r²SCAN run on Mg3Pt (No. 185) finished: energy of formation = -0.62 eV per atom [measured: formation enthalpy = -215.6 kJ/mol, or -0.5586 eV/atom (powder, 298 K, solution calorimetry)]
PBEsol run on CaIrSi (No. 62) finished: energy of formation = -0.80 eV per atom
r²SCAN run on CuInMo3O8 (P63mc) finished: energy of formation = -1.85 eV per atom
r²SCAN run on Cu3VSe4 (I-42m) finished: energy of formation = -0.43 eV per atom
r²SCAN run on GaNb10O40ReSr8Tl4 (No. 83) finished: energy of formation = -2.79 eV per atom
PBE0 run on Ba23BeO30Sr6 (No. 1) finished: energy of formation = -2.60 eV per atom
r²SCAN run on Cr2HN2Ti (No. 164) finished: energy of formation = -0.85 eV per atom
r²SCAN run on Ge2Ni2Tm (No. 139) finished: energy of formation = -0.70 eV per atom
r2SCAN+rVV10 run on As2CsSc4Te3 (No. 187) finished: energy of formation = -1.51 eV per atom
r²SCAN run on Co4IrPd4 (No. 139) finished: energy of formation = 0.02 eV per atom
r²SCAN run on LuRu4Sc2W (No. 123) finished: energy of formation = -0.50 eV per atom
r²SCAN run on Ag2F4O2Te (No. 60) finished: energy of formation = -1.36 eV per atom
r²SCAN run on MgSeO3·3H2O (No. 198) finished: energy of formation = -1.28 eV per atom
r2SCAN+U run on Fe11O12 (P-1) finished: energy of formation = -1.47 eV per atom
r²SCAN run on PPt15S15Tc (No. 1) finished: energy of formation = -0.46 eV per atom
r²SCAN run on NaSe4SnSr4 (No. 81) finished: energy of formation = -1.91 eV per atom